DFT results

PbCsI3 [#63] was studied in DFT (PBEsol), where its volume equals 44.3 Å³ per atom. In experiments on PbCsI3 (Pnma), the volume is 47.46 Å³/atom (295 K, diffraction).
wurtzite MgSe [#186] was studied in DFT (r2SCAN), where its volume equals 26.2 Å³ per atom.
ZnLi2GeTe4 [#82] was studied in DFT (r2SCAN), where its volume equals 30.0 Å³ per atom.
Within PET-OMat-S (machine-learned potential), BiSe2 [Ibam] (remark: doubtful) is found to have a volume of 29.3 Å³ per atom.
Within PET-MAD-S 1.6 (machine-learned potential), InN (-2.4% uniaxial strain along [11-20]) is found to have a volume of 15.4 Å³ per atom. In the lab, unstrained InN (P63mc) shows a volume of 15.39 Å³/atom (diffraction).
Within DFT (r2SCAN), MgRh2PtB [P4/mmm] is found to have a volume of 13.8 Å³ per atom.
Within PET-OMat-S (machine-learned potential), Al2GaInN4 [#166] (-1% biaxial strain in the (0001) plane) is found to have a volume of 9.7 Å³ per atom.
Within HSEsol, GaIn2Zr [#139] is found to have a volume of 20.0 Å³ per atom.
Al2NP [#160] (-1.5% biaxial strain in the (0001) plane) was studied in DFT (r2SCAN), where its volume equals 14.6 Å³ per atom.
HfIrCuAl [Imm2] was studied in hybrid DFT (HSE06), where its volume equals 15.4 Å³ per atom.
Within DFT (PBEsol), SnCd2SiAs4 [#82] is found to have a volume of 25.7 Å³ per atom.
Within SCAN, HfAg3NaSe4 [#215] is found to have a volume of 27.3 Å³ per atom.
Within DFT (PBEsol), Al2PSb [#160] (at 4 GPa) is found to have a volume of 23.3 Å³ per atom.
Pb3SnC2Ge2 [#25] (+0.8% biaxial strain in the (001) plane) was studied in DFT (r2SCAN), where its volume equals 24.4 Å³ per atom.
Sn2Pd [#225] (-1.5% uniaxial strain along [001]) was studied in DFT (PBEsol), where its volume equals 22.2 Å³ per atom. When unstrained Sn2Pd (I41/acd) is measured, the volume is 21.37 Å³/atom (diffraction).
Within r2SCAN-L, Ru4NiAl5 [P4/mmm] is found to have a volume of 13.1 Å³ per atom.